DFT results

* MgCu3 (Pmmn): TM near-Fermi-level density of states (DOS, window half-width ≈ 0.2 eV) 0.293 states/eV per atom
* titanium digermanide (I4/mmm), at the lattice parameters of MoGe2: DFT-PBEsol near-Fermi-level density of states (DOS, window half-width ≈ 0.2 eV) 0.864 states/eV per atom, Fermi velocity averaged over the Fermi surface 4.377 10⁵ m/s, C11 158.7 GPa, C12 170.4 GPa, C13 115.7 GPa, C33 295.8 GPa
* L10 NiPt: DFT (LDA) near-Fermi-level density of states (DOS, window half-width ≈ 0.2 eV) 1.859 states/eV per atom, Fermi velocity averaged over the Fermi surface 2.898 10⁵ m/s, maximum local spin moment 0.000 μB, spin polarization ratio near the Fermi energy -22.88 % [experiment: Ni0.5Pt0.5 (alloy, Fm-3m): ordered moment 0.28 μB (for Ni, magnetic diffuse neutron scattering)]
* VMnCoCu (Pmmm): DFT (LDA) (remark: doubtful) near-Fermi-level density of states (DOS, window half-width ≈ 0.2 eV) 0.549 states/eV per atom, Fermi velocity averaged over the Fermi surface 3.068 10⁵ m/s, spin polarization ratio near the Fermi energy -41.74 %, VRH shear modulus G 113.1 GPa, E_VRH 293.1 GPa, maximum local spin moment 1.677 μB